DFT results

GLLB-SC predicts that ordered ZnS$_{0.5}$Se$_{0.5}$ (R3m) (+1% equibiaxial strain in (0001)) has a calculated min. direct gap of 2.598 eV. PET-OMAD-S (machine-learned potential) predicts that Ge$_{3}$Pb$_{6}$C (R3m) has a modulus of rigidity (Hill average) of 8.43 GPa, a Hill Young's modulus E$_{H}$ of 23.62 GPa, an elastic constant C$_{11}$ of 50.64 GPa, an elastic constant C$_{12}$ of 31.35 GPa, an elastic constant C$_{13}$ of 33.72 GPa and an elastic constant C$_{33}$ of 59.03 GPa. HSE06 hybrid DFT predicts that ordered LiCl$_{0.5}$Br$_{0.5}$ (P$\bar{4}$m2) (at a pressure of 2 GPa) has a calculated min. direct gap of 6.513 eV. In experiments on unstrained BeO (wurtzite, P63mc), the band gap is 10.6 eV. HSE06 hybrid DFT gives wurtzite BeO (P6$_{3}$mc) (-1% equibiaxial strain in (10$\bar{1}$0)) a calculated min. direct gap of 9.734 eV. DFT (PBEsol) gives ordered AlAs$_{0.2}$Sb$_{0.8}$ (I$\bar{4}$m2) a transverse acoustic velocity v$_{T}$ in polycrystalline form of 2.706 km s⁻¹ and a Debye temperature from elastic wave velocities of 295.4 K. HSE06 hybrid DFT gives TiNbGaC (P$\bar{3}$m1) a calculated band gap of 0.0 eV. r2SCAN+rVV10 predicts that ordered HfS$_{0.25}$Se$_{1.25}$Te$_{0.5}$ (Pm) has a formation enthalpy of -1.2 eV/atom. DFT-LDA predicts that Ca$_{2}$MoSeO$_{8}$ (I$\bar{4}$) has an average volume per atom of 12 A^3/atom. DFT (PBEsol) predicts that BaZnInGa$_{2}$ (Imm2) has a lowest Γ-point phonon frequency excluding acoustic modes (imaginary reported as negative) of 67.91 cm^-1, an electron-phonon mass enhancement parameter λ of 0.457 and a conduction-electron mean free path at room temperature of 8.428 nm. SevenNet-0 (machine-learned potential) predicts that ordered K$_{1.5}$Na$_{0.5}$Se (P$\bar{4}$m2) (remark: without LO-TO splitting) has a maximum zone-center phonon frequency (no LO-TO splitting) of 150 cm^-1. When unstrained VPt3 (Pm-3m) is measured, the volume is 14.49 Å³/atom (diffraction). HSE06 hybrid DFT predicts that Cu3Au-type VPt$_{3}$ ([111] axis strained uniaxially by -1%) has an average volume per atom of 15 A^3/atom. vdW-DF2 gives half-Heusler TiPdGe an electron effective mass m* of 1.33 m_e. PBEsol+D3(BJ) predicts that CsAuS (Cmcm) has a static dielectric constant ε$_{0}$ of 8. r2SCAN meta-GGA predicts that wolframite InTaO$_{4}$ (P2/c) (+1% equibiaxial strain in (001)) has a calculated band gap of 4.2 eV. sX-LDA predicts that SnGe2SiS8 (P-4) has a calculated min. direct gap of 3.021 eV. DFT (PBEsol) gives SrSnSe$_{2}$ (Cm) an average volume per atom of 29 A^3/atom. HSE06 hybrid DFT predicts that ScIn$_{2}$S$_{4}$ (Imma) has an average volume per atom of 23 A^3/atom. HISS predicts that CaZn$_{4}$S$_{5}$ (I$\bar{4}$m2) (in the unit cell of CaZn$_{4}$Se$_{5}$) has a calculated min. direct gap of 3.174 eV. r2SCAN meta-GGA gives ordered AlAs$_{0.8}$Sb$_{0.2}$ (Imm2) an electron effective mass m* of 0.32 m_e. HSE06+D3 gives AuPS$_{2}$ (Cm) ([001] axis strained uniaxially by +2.4%) a lattice parameter a of 11.56 Å, a b of 3.561 Å, a c-axis length of 4.415 Å, a ρ of 5.447 g/cm³, a nearest-neighbor distance averaged over all atoms of 2.081 Å and a minimum first-shell coordination distance d$_{min}$ of S of 1.924 Å. DFT (PBEsol) predicts that Ta$_{3}$C$_{2}$Si (P6$_{3}$/mmc) has a N(E) within ~0.4 eV of E$_{F}$ of 0.440 states/eV per atom. r2SCAN meta-GGA gives ordered ZrSiTe$_{0.5}$Se$_{0.5}$ (P4mm) a formation enthalpy of -1.0 eV/atom. DFT (PBEsol) predicts that Ruddlesden-Popper Ba2ZrO4 (I4/mmm) (-1% uniaxial strain along [100]) has a strain energy E$_{s}$ of 1.186 meV/atom and a uniaxial stress (tension positive) of -2.140 GPa. HISS predicts that MgScPtAu (F$\bar{4}$3m) has an average volume per atom of 18 A^3/atom. DFT (PBEsol) gives Ta$_{2}$CO (P3m1) an average volume per atom of 13 A^3/atom. PET-OMAD-S (machine-learned potential) predicts that In$_{3}$As$_{2}$Sb (Cmc2$_{1}$) has a bulk modulus K of 48 GPa. DFT (PBEsol) predicts that Cs$_{2}$SnCl$_{2}$I$_{2}$ (I4/mmm) has an average volume per atom of 41 A^3/atom. r2SCAN+D3(BJ) predicts that Sn$_{2}$PtS$_{3}$Se$_{3}$ (P3m1) (remark: without LO-TO splitting) has a maximum zone-center phonon frequency (no LO-TO splitting) of 338 cm^-1. LDA+U predicts that SrPtSn$_{2}$Si (I4mm) (in the unit cell of BaPtSn$_{2}$Si) has a calculated band gap of 0.0 eV. vdW-DF3-opt2 predicts that Nb$_{4}$CP$_{2}$N (P$\bar{3}$m1) has a formation enthalpy of -1.0 eV/atom. DFT (PBEsol) gives CdHg$_{6}$S$_{7}$ (R3m) a bulk modulus K of 60 GPa. r2SCAN meta-GGA predicts that ordered HgS$_{0.8}$Te$_{0.2}$ (R3m) has a lowest Γ-point phonon frequency excluding acoustic modes (imaginary reported as negative) of 12.36 cm^-1.